Calculated properties

CHGNet 0.3.0 (machine-learned potential) predicts that triclinic Pd$_2$Si$_5$GeP$_4$ (P1, No. 1) (under uniaxial strain of -3% in the [010] direction) has a V/N of 17.8 Å3/atom.

r²SCAN gives orthorhombic Nb$_4$Al (Fmmm, No. 69) (under uniaxial strain of +0.75% in the [001] direction) a V/N of 17.6 Å3/atom.

AM05 gives AuZn5 (Cmmm) a V/N of 14.4 Å3/atom.

PBEsol gives hexagonal Mn$_3$Si (P6$_3$/mmc, No. 194) (parallel spin alignment) a V/N of 10.9 Å3/atom. Measurements on Mn3Si (Fm-3m) find a volume of 11.67 Å³/atom (diffraction).

HSE06 gives tetragonal MnIn (P4/mmm, No. 123) a V/N of 20.2 Å3/atom.

HSE06 gives monoclinic Na$_2$Li$_4$Ac$_2$BiSb$_3$ (Cm, No. 8) a V/N of 26.1 Å3/atom.

PET-OMat-S (machine-learned potential) predicts that cubic VNi$_3$Se$_4$ (P$\bar{4}$3m, No. 215) has a V/N of 20.3 Å3/atom.

HSE06 gives tetragonal V$_3$CrC$_4$ (P4/mmm, No. 123) a V/N of 8.5 Å3/atom.

r²SCAN predicts that Ti2Mn2Ir2GaAl (P-4m2) (remark: doubtful) has a V/N of 14.4 Å3/atom.

PBEsol gives cubic Mo (Fd$\bar{3}$m, No. 227) a V/N of 15.9 Å3/atom. Experiment gives Mo (Im-3m) a volume of 15.58 Å³/atom (diffraction).

r²SCAN predicts that monoclinic MgAg$_2$TeSe$_4$ (P2/m, No. 10) has a V/N of 22.4 Å3/atom.

r²SCAN predicts that monoclinic LuSbO$_4$ (P2/c, No. 13) has a V/N of 12.5 Å3/atom.